Ca2Pd2In in Immm, orthorhombic by PET-OMAD-S (machine-learned potential) → Hill shear modulus 27.23 GPa, VRH Young's modulus 71.87 GPa, highest zone-center phonon frequency of the computed cell 199.4 cm^-1, νH 0.320, longitudinal wave velocity of the polycrystalline aggregate 4.117 km/s, transverse acoustic velocity vT in polycrystalline form 2.119 km/s
Sr2CeZrN4 in P2/c, monoclinic, (2+2) SL by Hartree-Fock → calculated band gap Eg 8.19 eV
In4SbAs2P in Cm, monoclinic, (1+1) SL by r²SCAN → volumetric mass density 5.378 g/cm³, average nearest-neighbor distance ⟨dNN⟩ 2.634 Å, length of lattice vector a 16.18 Å, unit-cell edge length b 4.354 Å, c-axis length 7.539 Å, lattice angle β of the conventional cell 117.6 degrees
TiIr2 in C2/m, monoclinic by r2SCAN+SOC → calculated band gap Eg 0.00 eV
Sn2Ge2SSe3 in Pm, monoclinic, (2+2) SL by rVV10 (remark: doubtful: it includes the strain energy of another functional's geometry) → ΔEf -0.36 eV per atom
TiAuGeSi in P4/nmm, tetragonal by revTPSS → ΔEf -0.36 eV per atom
Na2SrSeS in P-3m1, 2 + 2 superlattice by WC (remark: doubtful: it includes the strain energy of another functional's geometry) → ΔEf -1.57 eV per atom
Hf2Ni8AgHg in Pmn2_1, orthorhombic, (2+2) SL by PET-OMat-S (machine-learned potential) → average volume per atom 13.3 Å³/atom
AlSb in P6_3/mmc, hexagonal by PET-OMAD-S (machine-learned potential) → bulk modulus 67 GPa; vs experiment: AlSb (F-43m): bulk modulus 58.2 GPa
Sb3S2 in R-3m, rhombohedral by r²SCAN → volumetric mass density 5.424 g/cm³, average nearest-neighbor distance ⟨dNN⟩ 2.794 Å, length of lattice vector a 4.027 Å, c-axis length 28.08 Å, average distance d_avg from S to the 6 nearest atoms 3.041 Å
Mn2Ga2Se5, two-dimensional structure, 180°-twisted bilayer with Se directly above non-interfacial Se by r²SCAN → near-Fermi-level density of states (DOS, window half-width ≈ 0.2 eV) 0.055 states/eV per atom, maximum site-projected spin moment 4.526 μ_B
A15 Mo3Ir by HSE → ΔEf -0.05 eV per atom
Zn4S2SeTe in I-4 by mTASK → strong-absorption onset (α = 10 μm⁻¹) 4.277 eV, reflectance at 589 nm 16.25 %, index of refraction n for 589 nm light 2.351, absorption index k at 589 nm 0.000, index of refraction n for 193 nm light 2.851, absorption index k at 193 nm 1.297
YLuBiO2 in Cmmm, orthorhombic, (1+1) SL by r²SCAN → average distance d_avg from Lu to the 4 nearest atoms 2.186 Å
MgZnC in P4/nmm, tetragonal, (3+3) SL by HSE → ΔEf 0.44 eV per atom
PdAl in Pnma, orthorhombic by GGA-PBEsol (remark: doubtful: it relaxed to a cell whose proportions differ from the given one's by over 8%) → near-Fermi-level density of states (DOS, window half-width ≈ 0.4 eV) 0.311 states/eV per atom